Within GGA-PBEsol, CoCu2Ti (P4mm) is found to have a density of 8.021 g/cm³, a mean distance to the nearest neighbour of 2.448 Å, a lattice constant a of 3.037 Å, a lattice constant c of 5.250 Å and a mean distance from the Ti site to its 14 nearest neighbours of 2.692 Å.
Within GGA-PBE, Ti₃ScN₄ (Pm3̄m, cubic) is found to have a density of 5.070 g/cm³, a mean distance to the nearest neighbour of 2.155 Å, a lattice constant a of 4.311 Å and a mean distance from the Ti site to its 6 nearest neighbours of 2.155 Å.
Within r²SCAN, trichromium silicide (Pm3̄n, cubic) (-1% isotropic strain within the (110) plane) is found to have a density of 6.925 g/cm³, a mean distance to the nearest neighbour of 2.289 Å, a shortest distance from Cr to its first shell of neighbours of 2.214 Å, a longest distance from Cr to its first shell of neighbours of 2.748 Å and a strain normal to the (110) plane of 0.679 %. Experiment gives unstrained Cr3Si (A15, Pm-3n) a density of 6.52 g/cm³ (pycnometric).
TaC (P3m1) was studied in GGA-PBEsol, where its density equals 11.61 g/cm³, its mean distance to the nearest neighbour equals 1.863 Å, its lattice constant a equals 3.246 Å, its lattice constant c equals 9.075 Å and its mean distance from the Ta site to its first shell of neighbours equals 2.094 Å. In experiments on TaC (cubic, Fm-3m), the density is 14.5 g/cm³ (293 K).
rock-salt SnTe (Fm-3m) (+3% biaxial strain in the (001) plane) was studied in GGA-PBEsol, where its density equals 6.211 g/cm³, its mean distance to the nearest neighbour equals 3.142 Å, its shortest distance from Te to its first shell of neighbours equals 3.142 Å, its longest distance from Te to its first shell of neighbours equals 3.237 Å and its strain normal to the (001) plane equals -0.052 %. Experimentally, unstrained SnTe (β, cubic, Fm-3m) has a density of 6.445 g/cm³.
GaScSi₂O₇ (C2, monoclinic) was studied in GGA-PBE, where its density equals 3.820 g/cm³, its mean distance to the nearest neighbour equals 1.713 Å, its lattice constant a equals 6.409 Å, its lattice constant b equals 8.384 Å, its lattice constant c equals 4.687 Å and its β of the conventional cell equals 102.5 °.
Ti3In2Ga3 (P-6m2) was studied in DFT-LDA, where its density equals 7.091 g/cm³, its mean distance to the nearest neighbour equals 2.742 Å, its lattice constant a equals 5.981 Å, its lattice constant c equals 4.402 Å and its mean distance from the Ti site to its 12 nearest neighbours equals 2.877 Å.
face-centered cubic elemental magnesium was studied in GGA-PBEsol, where its density equals 1.788 g/cm³ and its lattice constant a equals 4.486 Å. When Mg (hex, P63/mmc) is measured, the density is 1.74 g/cm³.
Ni₅Pt₃MnFe₃ (Pmmm, orthorhombic) was studied in GGA-PBEsol, where its density equals 12.55 g/cm³, its mean distance to the nearest neighbour equals 2.506 Å, its lattice constant a equals 3.626 Å, its lattice constant b equals 3.669 Å, its lattice constant c equals 10.95 Å and its mean distance from the Mn site to its 12 nearest neighbours equals 2.680 Å.
FeCo (R3̄m, rhombohedral) (optimized from the CuPt prototype) was studied in GGA-PBE, where its density equals 8.398 g/cm³, its mean distance to the nearest neighbour equals 2.512 Å, its lattice constant a equals 2.532 Å, its lattice constant c equals 12.26 Å and its shortest distance from Co to another atom equals 2.512 Å. Measurements on FeCo (phase not stated) find a density of 8.3 g/cm³ (Permendur, nominal 50% Co).
In₃Pt₂Sc (R3m, rhombohedral) was studied in GGA-PBE, where its density equals 9.592 g/cm³, its mean distance to the nearest neighbour equals 2.771 Å, its lattice constant a equals 4.576 Å, its lattice constant c equals 22.32 Å and its mean distance from the Sc site to its 4 nearest neighbours equals 2.789 Å.
BaSb₂ (P6/mmm, hexagonal) was studied in GGA-PBEsol, where its density equals 6.090 g/cm³, its mean distance to the nearest neighbour equals 3.215 Å, its lattice constant a equals 5.117 Å, its lattice constant c equals 4.579 Å and its mean distance from the Sb site to its 3 nearest neighbours equals 2.954 Å.
PdIrGe₂ (P2₁, monoclinic) was studied in GGA-PBE, where its density equals 11.94 g/cm³, its mean distance to the nearest neighbour equals 2.604 Å, its lattice constant a equals 4.956 Å, its lattice constant b equals 4.994 Å, its lattice constant c equals 4.992 Å and its β of the conventional cell equals 91.90 °.
trilithium phosphide (Fm3̄m, cubic) was studied in GGA-PBEsol, where its density equals 1.646 g/cm³ and its lattice constant a equals 5.935 Å. In the lab, Li3P (Na3As type, P63/mmc) shows a density of 1.43 g/cm³ (298 K).
Within GGA-PBE, Al₄Sb₃Bi (P4̄m2, tetragonal) is found to have a density of 4.574 g/cm³, a mean distance to the nearest neighbour of 2.713 Å, a lattice constant a of 4.451 Å, a lattice constant c of 12.50 Å and a mean distance from the Al site to its 4 nearest neighbours of 2.720 Å.
ZrNbCo₄Si₄ (C2/m, monoclinic) was studied in GGA-PBEsol, where its density equals 6.901 g/cm³, its mean distance to the nearest neighbour equals 2.322 Å, its lattice constant a equals 10.29 Å, its lattice constant b equals 3.645 Å, its lattice constant c equals 7.301 Å and its β of the conventional cell equals 110.7 °.
SnSeTe (P6̄m2, hexagonal) was studied in PBE+D3(BJ), where its density equals 6.589 g/cm³, its mean distance to the nearest neighbour equals 2.952 Å, its lattice constant a equals 3.978 Å, its lattice constant c equals 11.97 Å and its mean distance from the Sn site to its 6 nearest neighbours equals 2.952 Å.
Within GGA-PBEsol, NaHV₂O₆ (R3, rhombohedral) is found to have a density of 3.425 g/cm³, a mean distance to the nearest neighbour of 1.690 Å, a lattice constant a of 4.771 Å, a lattice constant c of 16.37 Å and a mean distance from the Na site to its 6 nearest neighbours of 2.412 Å.
Within GGA-PBEsol, GdMg2 (Fd-3m) is found to have a density of 4.451 g/cm³, a mean distance to the nearest neighbour of 3.179 Å, a lattice constant a of 8.501 Å and a mean distance from the Mg site to its 6 nearest neighbours of 3.006 Å. In experiments on it, a = 8.55 Å (C15).
Within GGA-PBEsol, PbZnPAs (P3m1, trigonal) is found to have a density of 6.356 g/cm³, a mean distance to the nearest neighbour of 2.485 Å, a lattice constant a of 4.089 Å, a lattice constant c of 6.829 Å and a mean distance from the Pb site to its 4 nearest neighbours of 2.672 Å.
Within r²SCAN, Ta₃ZrSi₈ (Amm2, orthorhombic) is found to have a density of 7.756 g/cm³, a mean distance to the nearest neighbour of 2.520 Å, a lattice constant a of 7.169 Å, a lattice constant b of 3.579 Å, a lattice constant c of 14.34 Å and a mean distance from the Ta site to its 10 nearest neighbours of 2.720 Å.
Hg2TeS (P4/mmm) was studied in GGA-PBEsol, where its density equals 9.690 g/cm³, its mean distance to the nearest neighbour equals 2.873 Å, its lattice constant a equals 4.090 Å, its lattice constant c equals 5.745 Å and its mean distance from the Hg site to its 6 nearest neighbours equals 2.886 Å.
Within rev-vdW-DF2, cadmium monosulfide (Cmcm, orthorhombic) is found to have a density of 5.477 g/cm³, a mean distance to the nearest neighbour of 2.677 Å, a lattice constant a of 3.744 Å, a lattice constant b of 12.26 Å, a lattice constant c of 3.817 Å and a mean distance from the Cd site to its 5 nearest neighbours of 2.684 Å. Experiment gives CdS (wurtzite, P63mc) a density of 4.8261 g/cm³ (298 K, X-ray density).
mcconnellite (copper(I) chromite) was studied in r²SCAN (remark: not the ground state), where its density equals 5.576 g/cm³, its mean distance to the nearest neighbour equals 1.880 Å, its lattice constant a equals 2.986 Å, its lattice constant c equals 17.06 Å and its mean distance from the Cu site to its 2 nearest neighbours equals 1.842 Å. In experiments on it, a = 2.976, c = 17.11 Å (delafossite, 300 K, hexagonal setting, diffraction).